First-principles data

r²SCAN gives monoclinic BaBiSb in P2₁/m a net spin moment of 0.00 μ_B/atom. r²SCAN predicts that monoclinic Cu₄PtO₅ in P2/m has an enthalpy of formation of -0.71 eV atom⁻¹. r2SCAN+rVV10 gives PtTe2I in P2/m an enthalpy of formation of -0.31 eV atom⁻¹. PBE gives trigonal RbNa₅O₃ in P3m1 a theoretical band gap of 0.90 eV. PBE gives ZrF4 in Im-3m a mass density of 2.78 g/cc and a cohesive energy per atom of 5.76 eV atom⁻¹. As measured, ZrF4 (C2/c) has a cohesive energy of 5.85 eV per atom (heats of formation). As measured, ZrF4 (monoclinic, C2/c) has a density of 4.6 g/cm³ (single crystal). r²SCAN predicts that orthorhombic Ca₂BiO₂(AsO₄) in Cmc2₁ has a modulus of rigidity (G) of 32 GPa and an E-modulus of 84 GPa. r²SCAN gives tetragonal CsTi₂O₃F₃ in I4₁ a V/N of 15.1 Å³/atom. r²SCAN gives tetragonal BaGaSn₂ in I4/mmm an enthalpy of formation of -0.41 eV atom⁻¹. r2SCAN+U predicts that CsTiF4 in P4/nmm has a theoretical direct gap Eg^dir of 2.25 eV. PBE predicts that tetragonal Sr₂ZnMoO₆ in I4/m has a V/N of 12.8 Å³/atom. Measurements on it find a volume of 12.46 Å³/atom (diffraction). HSE06 predicts that SrCu2SnSe4 in Ama2 has a theoretical band gap of 1.47 eV. HSE06 predicts that monoclinic Na₂Si₂O₅ in C2 has a V/N of 14.3 Å³/atom. When Na2Si2O5 (P21/c) is measured, the volume is 12.80 Å³/atom (diffraction). PBE gives TmPt3 in Pm-3m a bulk modulus K of 180 GPa. r2SCAN+D4 predicts that tetragonal TiNb₂Br₇ in I4/mmm has a net spin moment of 0.00 μ_B/atom. r²SCAN gives Mn2GeO4 in Pnma a mass density of 4.84 g/cc and a cohesive energy per atom of 5.00 eV atom⁻¹. Experiment gives it a density of 4.79 g/cm³ (α, olivine type, X-ray density). r²SCAN gives monoclinic Y₂ScAlO₆ in P2₁/c a V/N of 11.2 Å³/atom. r²SCAN predicts that orthorhombic Lu₁₃Ni₂Ga₃ in Immm (non-spin-polarized) has a V/N of 24.5 Å³/atom. r2SCAN+U predicts that tetragonal Sr₃Fe₂O₅Br₂ in I4/mmm has a net spin moment of 0.00 μ_B/atom. r2SCAN+rVV10 predicts that LiAlZr2S6 in P-31m has a V/N of 20.8 Å³/atom. r²SCAN gives monoclinic KLiSi₂ in C2/c a mass density of 1.63 g/cc, a signed distance to the hull of all other phases (positive above) of 38 meV atom⁻¹ and a cohesive energy per atom of 3.09 eV atom⁻¹. r2SCAN+rVV10 predicts that rhombohedral RbHoSe₂ in R3̄m has a V/N of 29.8 Å³/atom. Experimentally, it has a volume of 29.92 Å³/atom (273 K, diffraction). PBE gives cubic Lu₃ZrRh₄ in Im3̄m an enthalpy of formation of -0.88 eV atom⁻¹. r2SCAN+U+rVV10 gives MnW4I14 in Cm a V/N of 37.5 Å³/atom. r²SCAN predicts that NaSrVO4 in P21/c has a theoretical band gap of 4.20 eV.